DFT results

- TiGe2N4 (space group R-3): r2SCAN meta-GGA volume per atom 13 Å³/atom
- Re4NdSi2 (space group Cmmm): r2SCAN meta-GGA volume per atom 17 Å³/atom
- SnCrLiSe4 (space group P2/m): r2SCAN+rVV10 maximum eigenvalue of the hole effective-mass tensor 5.27 m₀, splitting between the top two valence bands at the VBM 0.07 eV, smallest splitting between the lowest and next conduction bands near the conduction band minimum 0.97 eV, closest approach in energy of the top valence band to the next lower band around the VBM 0.00 eV
- SrP (space group P-62m): r2SCAN+rVV10 with independent particles and HSE06's gap, at long wavelengths static birefringence Δn (IPA) 0.463, independent-particle refractive index in the long-wavelength limit 2.60
- Pt3Mg2LiSb3 (space group P3m1): r2SCAN meta-GGA volumetric mass density 9.13 g cm⁻³, E_coh per atom 4.04 eV atom⁻¹, total DOS at the Fermi energy 0.41 per eV per atom
- MgNbPt (space group F-43m): r2SCAN meta-GGA volume per atom 20 Å³/atom
- CsBr2Cl (space group P4/nmm): r2SCAN+rVV10 magnetic moment per atom 0.0 μB per atom
- InCuLa (space group P-62m): r2SCAN meta-GGA ħω_p (r²SCAN) 2.56 eV, ρ(300 K) for 8 nm × 8 nm wire from r2SCAN 63.6 uOhm cm, phonon-limited resistivity at 77 K from the Ziman formula (r2SCAN) 15.62 uOhm cm, temperature coefficient of the phonon-limited resistivity at 300 K in r2SCAN 0.34 % per K, Drude transport lifetime τtr at T = 300 K 10.0 fs, ratio of the largest to the smallest principal resistivity calculated with r2SCAN 1.7
- Sn3CdP8 (space group R-3): r2SCAN with the coupling to phonons r2SCAN Sommerfeld coefficient 12.08 mJ/(mol K²)
- CrCoBa2O6 (space group Fm-3m): r2SCAN+U volumetric mass density 6.43 g cm⁻³, E_compound − E_competing phases 152 meV per atom
- Nb2CaSr3O9 (space group P-3c1): HSE06 hybrid DFT computed bandgap 4.6 eV
- LiTlO2 (space group I41/amd), element: Li: r2SCAN, harmonic min ω_opt(Γ) (r2SCAN, < 0 if imaginary) 45 cm-1, highest Γ-point phonon frequency without LO-TO splitting (r2SCAN) 455 cm-1, DFT (r2SCAN) frequency of the lowest-lying period-doubling lattice mode (imaginary taken as negative) 16 cm-1, r2SCAN most negative phonon frequency (0 if no imaginary modes) 0 cm-1, maximum phonon wavenumber at the r2SCAN level 552 cm-1, average phonon frequency (r2SCAN) 237 cm-1
- Zr2GeTe2 (space group R-3m): r2SCAN+rVV10 E_exfol 25.3 meV Å⁻²
- CaLi2SiO4 (space group I-42m): r2SCAN meta-GGA volumetric mass density 2.97 g cm⁻³, E_compound − E_competing phases -19 meV per atom, E_coh per atom 5.57 eV atom⁻¹
- BiB3O6 (space group C2/c), no spin: r2SCAN meta-GGA formation energy per atom -2.3 eV atom⁻¹
- Sr2GaNbO6 (space group R-3): HSE06 hybrid DFT computed bandgap 5.0 eV [lab value: Sr2GaNbO6 (I4/m): band gap 3.8 eV (powder, diffuse reflectance)]
- AgSiAsTe (space group Pca2_1): r2SCAN meta-GGA computed bandgap 0.8 eV
- LaTlP2Se6 (space group P2_1/c): HSE06 hybrid DFT computed bandgap 2.6 eV
- LiTe2Cl3 (space group C2/m): HSE06 hybrid DFT computed bandgap 1.3 eV
- HfTa4N3 (space group R-3m): DFT (PBE) volume per atom 13 Å³/atom
- ThCr2Si2-type Rh2BaAs2 (space group I4/mmm): DFT (PBEsol) volumetric mass density 7.93 g cm⁻³, total DOS at the Fermi energy 0.63 per eV per atom
- In4Cd3Ca (space group P4/mmm), wavelength: 532, thickness: 10: DFT (PBE) minimum plasma energy over polarizations 5.52 eV, optical reflectivity at a wavelength of 532 nm 84 %, plasmonic FOM (−Re ε/Im ε) at 532 nm 2.15, CIE 1976 lightness (L*) 94, red–green coordinate a* 0.00, b* 1
- Ga9Pd2Ir5La (space group I4mm): r2SCAN meta-GGA volumetric mass density 12.11 g cm⁻³, E_compound − E_competing phases 95 meV per atom, E_coh per atom 4.86 eV atom⁻¹, total DOS at the Fermi energy 0.30 per eV per atom
- Sn2MgLa (space group P4/mmm): r2SCAN meta-GGA volumetric mass density 6.15 g cm⁻³, E_compound − E_competing phases 63 meV per atom, total DOS at the Fermi energy 0.55 per eV per atom